{"formula": "tetragonal GeSe2", "sg": "I-42d", "xc": "PBEsol", "calculated direct band gap [eV]": 1.584, "experiment": "GeSe2 (P21/c): band gap = 2.74 eV (at an unstated temperature)"}